Simulation summary

Calculations on orthorhombic Rb2CdPb [Cmcm, No. 63] with SevenNet-l3i5 (machine-learned potential) (remark: without LO-TO splitting) yield a highest phonon wavenumber at q = 0 (without LO–TO splitting) of 135 cm⁻¹. With r²SCAN0, we obtain for rhombohedral ordered W0.5Mo0.5O3 [R3m, No. 160] ((0001) plane strained biaxially by -1.5%) a calculated band-gap energy of 4.28 eV. Calculations on rhombohedral ordered PbS0.5Te0.5 [R-3m, No. 166] (R-3m site ordering, fraction of unlike pairs = 38%) with HSE06 yield an atomic volume of 30.3 A^3/atom. Calculations on orthorhombic TaCu [Cmme, No. 67] (lattice fixed to that of TaAu) with MACE-MPA-0 (machine-learned potential) yield a bulk modulus B_0 of 48 GPa. Calculations on cubic BaSiBr6 [Fm-3m, No. 225] with GGA-PBEsol (remark: doubtful) yield a reciprocal of the direction-averaged inverse hole effective mass of 1.902 mₑ. Calculations on cubic TiIrCoAl [F-43m, No. 216] with r²SCAN yield an elastic constant C12 of 158.7 GPa, an elastic constant C44 of 137.0 GPa, a maximum spin magnetic moment on a single atom of 1.285 μ_B, a Voigt-Reuss-Hill Poisson ratio ν_VRH of 0.280, a longitudinal acoustic velocity (polycrystalline average) of 5.914 km/s and a polycrystalline transverse sound velocity of 3.268 km/s. Calculations on hexaiodobenzene (C6I6) ((001) plane strained biaxially by -0.75%) with HSE06+D3 yield an electron effective mass of 0.62 mₑ. With HSE06+D3, we obtain for monoclinic ordered BBr1.5I1.5 [Pm, No. 6] (pressurized to 4 GPa) a longest I–neighbour distance in the first coordination sphere of 2.096 Å and a volume strain ε_V of -30.29 %. With r²SCAN+rVV10, we obtain for monoclinic ordered SnSe0.5Te0.5 [Cm, No. 8] (+0.5% [100] uniaxial strain) a longest Te–neighbour distance in the first coordination sphere of 3.374 Å and a ⟨ε_⊥⟩ of -0.061 %. Calculations on cubic Zr4BN3 [Pm-3m, No. 221] (pressurized to 2 GPa) with GGA-PBEsol yield an atomic volume of 12.2 A^3/atom. Calculations on tetragonal ordered Cs1.5Na0.5S [P-4m2, No. 115] with GGA-PBEsol yield an atomic volume of 38.9 A^3/atom. Calculations on orthorhombic Cs2Na2ZrSe4 [C222, No. 21] with GAM yield an electron effective mass of 0.51 mₑ. Calculations on 4H hexagonal silver (+2% [11-20] uniaxial strain) with r²SCAN yield an atomic volume of 17.4 A^3/atom. Experiment gives unstrained Ag (P63/mmc) a volume of 18.04 Å³/atom (diffraction). Calculations on orthorhombic Y3GaO6 [Cmc21, No. 36] with HSE06 yield a calculated band-gap energy of 5.41 eV. Measurements on it find a band gap of 5.49 eV (powder, UV-visible absorption). Calculations on monoclinic Tl2AsGeH [P21/m, No. 11] with r²SCAN+rVV10 yield a theoretical density of 7.938 g/cm^3, a nearest-neighbor distance averaged over all atoms of 2.305 Å, an a of 5.920 Å, a unit cell dimension b of 3.721 Å, a lattice constant c of 10.62 Å and a conventional unit cell angle β of 94.49 °. Calculations on BeCd3S4 [I-42m] (+2% uniaxial strain along [110], other dimensions held) with PET-OMAD-S (machine-learned potential) yield a strain energy E_s of 2.826 meV atom⁻¹ and a uniaxial stress σ (positive in tension) of 2.079 GPa. Calculations on monoclinic Cu3RuF7 [Cm, No. 8] with r²SCAN yield a total magnetic moment per atom of 0.18 Bohr magnetons per atom. Calculations on Mg2BeZn2Te5 [I-4m2] with PET-MAD-S 1.6 (machine-learned potential) yield a bulk modulus B_0 of 43 GPa. Calculations on tetragonal Mg4MnSTe4 [I-4, No. 82] with GGA-PBEsol (remark: doubtful) yield an electron effective mass of 1.76 mₑ. Calculations on rhombohedral ordered Rb1.5KLi0.5As [R-3m, No. 166] (lattice fixed to that of Rb3K2LiSb2) with HSE06 yield a calculated min. direct gap of 0.763 eV, a Hill-averaged shear modulus G_H of 4.41 GPa, an E_Hill of 11.02 GPa, an elastic constant C11 of 16.75 GPa, an elastic constant C12 of 6.58 GPa and an elastic constant C13 of 2.23 GPa. With GGA-PBEsol, we obtain for hexagonal EuNi5 [P6/mmm, No. 191] an atomic volume of 13.3 A^3/atom. Experimentally, it has a volume of 13.73 Å³/atom (diffraction). With GGA-PBEsol, we obtain for orthorhombic ordered NbCoGe0.5Si0.5 [Pmc21, No. 26] an electronic density of states near the Fermi level (within about 0.4 eV) of 0.574 states/eV per atom. With GGA-PBEsol, we obtain for orthorhombic ScCu3O6 [Cmmm, No. 65] (-1.5% [010] uniaxial strain) an electronic density of states near the Fermi level (within about 0.2 eV) of 0.678 states/eV per atom, a strain energy E_s of 1.786 meV atom⁻¹ and a uniaxial stress σ (positive in tension) of -3.565 GPa. With LDA+U, we obtain for Ba2SrRuO6 [Fm-3m] a total magnetic moment per atom of 0.16 Bohr magnetons per atom. With CAM-B3LYP, we obtain for tetragonal Sr2ZrO2Te2 [I4/mmm, No. 139] a calculated band-gap energy of 4.30 eV. Calculations on tetragonal TbMnSb2 [P4/nmm, No. 129] ((001) plane strained biaxially by +1.2%) with r²SCAN yield a total magnetic moment per atom of 1.54 Bohr magnetons per atom. With HSE06, we obtain for 4H-Ge [P63/mmc] (+1.5% shear strain between [11-20] and [1-100]) (remark: doubtful: the k-mesh, or the interpolation on it, may be too coarse) a R at 589 nm of 43.65 % and a RI at 589 nm of 4.818. Experimentally, unstrained Ge (Fd-3m) has a refractive index of 4.0032 (infrared material). With r²SCAN, we obtain for monoclinic ordered Zr3Mo0.5W0.5N6 [Cm, No. 8] (+1% [010] uniaxial strain) an a of 10.90 Å, a unit cell dimension b of 8.675 Å, a lattice constant c of 5.311 Å, a theoretical density of 6.584 g/cm^3, a nearest-neighbor distance averaged over all atoms of 1.985 Å and a smallest first-neighbour distance of molybdenum of 1.832 Å. Calculations on HfVPtS6 [Cm] with r²SCAN+rVV10 yield an atomic volume of 19.8 A^3/atom. With HSE06, we obtain for Hf6GeSi [Pm-3] an electronic density of states near the Fermi level (within about 0.2 eV) of 0.908 states/eV per atom, a Hill-averaged shear modulus G_H of 51.35 GPa, an E_Hill of 134.8 GPa, an elastic constant C11 of 237.0 GPa, an elastic constant C12 of 61.48 GPa and an elastic constant C44 of 35.32 GPa. Calculations on monoclinic CdAl4SbAs3Se [Pm, No. 6] ((100) plane strained biaxially by +1.5%) with GGA-PBEsol yield a calculated band-gap energy of 0.71 eV. Calculations on hexagonal Hf2Ti2Al3 [P6/mmm, No. 191] (+1.5% [1-100] uniaxial strain) with r²SCAN yield an atomic volume of 17.7 A^3/atom.